DFT results

compound; symmetry; case; theory; result; lab value
Hf2SnTiO8; Cmm2; -; DD-RSH-CAM; calculated band gap 5.36 eV; -
Au1 Cd2 In1 Se4; Cm, No. 8; -; DFT (PBEsol); volume 27.5 Å³/atom; -
B2 Ba1 O5 Sr1; P1, No. 1; -; DFT (r2SCAN); calculated smallest direct gap 4.856 eV; -
Ga3 Ge3 S2 Sb3 Se1; P31m, No. 157; -; HSE06+D3(BJ); mean electron effective mass 0.16 m_e; -
Mn1 O1; R3m, No. 160; -; DFT (PBEsol); volume 12.1 Å³/atom; Mn1 O1 (Fm-3m): volume 10.98 Å³/atom (diffraction)
wurtzite MgS; -; -; DFT (PBEsol); volume 22.5 Å³/atom; MgS (Fm-3m): volume 17.61 Å³/atom (diffraction)
Pt5Ag3; R-3m; -; EAM (force field); "shear modulus (Hill average) 62.88 GPa; Young's modulus (Hill average) 173.1 GPa; elastic constant C11 347.6 GPa; elastic constant C12 200.7 GPa; elastic constant C13 176.3 GPa; elastic constant C33 304.3 GPa"; -
Ag1 Cl5 Li4; R3m, No. 160; -; vdW-DF-C09; hole mass (harmonic mean over directions) 2.217 m_e; -
Au1 Ca1 Ga1 Pd1; R3m, No. 160; -; hybrid DFT (HSE06); "density of states within about 0.2 eV of the Fermi level 0.379 states/eV per atom; mean Fermi velocity 8.889 10⁵ m/s"; -
Ca6 F1 N1 Pb1 Sn1; F4̄3m, No. 216; -; DFT (LDA); "shear modulus (Hill average) 45.09 GPa; Young's modulus (Hill average) 106.2 GPa; highest zone-centre vibration of the computed cell 446.5 cm⁻¹; energy of mixing from Ca6Pb2NF and Ca6Sn2NF in the Fm-3m structure 0.283 meV/atom; Poisson's ratio (Hill average) 0.178; longitudinal speed of sound in a polycrystal 5.044 km/s"; -
Ag1 In1 La1 Zn1; F4̄3m, No. 216; -; MACE-MPA-0 (machine-learned potential); "longitudinal speed of sound in a polycrystal 3.414 km/s; transverse speed of sound in a polycrystal 1.746 km/s; elastic Debye temperature 204.6 K"; -
S1 Sc2 Se2; Immm, No. 71; +1.5% equibiaxial strain in (001); DFT (PBEsol); volume 22.7 Å³/atom; -
α-TeO₂; -; (110) plane strained biaxially by -3%, remaining dimensions unchanged; DFT (PBEsol); "lowest optical phonon at the zone centre (negative if imaginary) 65.52 cm⁻¹; mean electronic relative permittivity 6.449; long-wavelength refractive index (mean over directions) 2.539"; "unstrained TeO2 (P41212): refractive index 2.35; unstrained TeO2 (alpha, tetragonal paratellurite, P41212): electronic permittivity 5.38 (single crystal, along c, 300 K, FT-IR reflectance)"
B2 Hf1 Ir2; I4/mmm, No. 139; lattice fixed to that of HfCo₂B₂; DFT (r2SCAN); "mean distance to the nearest neighbour 2.044 Å; mean distance from the Ir site to its 4 nearest neighbours 2.140 Å"; -
In1 Rh2 Ru1; Fm3̄m, No. 225; -; DFT (LDA); "density of states within about 0.2 eV of the Fermi level 1.730 states/eV per atom; mean Fermi velocity 1.790 10⁵ m/s; spin polarisation near the Fermi level -31.84 %; largest spin moment on one atom 1.271 μB"; -
As3 B2 Ga1; Imm2, No. 44; -; PET-OMAD-S (machine-learned potential); "mean lattice thermal conductivity at 300 K 65.44 W/(m K); mean lattice thermal conductivity at 300 K with a single isotope of each element 67.81 W/(m K)"; -